Task: estimate the HSE06 result for TaRu<sub>3</sub>Ga<sub>2</sub> [P4/mmm].
Answer: B<sub>0</sub> 244 GPa

Task: estimate the GGA-PBEsol result for SrZnPd<sub>4</sub> [Cmmm].
Answer: B<sub>0</sub> 119 GPa

Task: estimate the r²SCAN result for BaSi<sub>2</sub> [P4<sub>3</sub>32].
Answer: B<sub>0</sub> 57 GPa
Experiment gives BaSi2 (Pnma) a bulk modulus of 27.9 GPa.

Task: estimate the GGA-PBEsol result for Ba<sub>2</sub>Cu<sub>2</sub>SSe<sub>2</sub> [C2/m].
Answer: B<sub>0</sub> 54 GPa

Q: What does GGA-PBEsol give for Mo2Ru4RhAl [R-3m]?
A: The B<sub>0</sub> is 275 GPa.

Task: estimate the SevenNet-0 (machine-learned potential) result for V<sub>3</sub>Ta<sub>2</sub>MoC<sub>6</sub> [P4mm].
Answer: B<sub>0</sub> 311 GPa

Q: What does BEEF-vdW give for Mg<sub>7</sub>In [P-6m2]?
A: The B<sub>0</sub> is 37 GPa.

Task: estimate the PET-MAD-S 1.6 (machine-learned potential) result for Sc<sub>4</sub>Zn<sub>3</sub>Mg [R-3m].
Answer: B<sub>0</sub> 66 GPa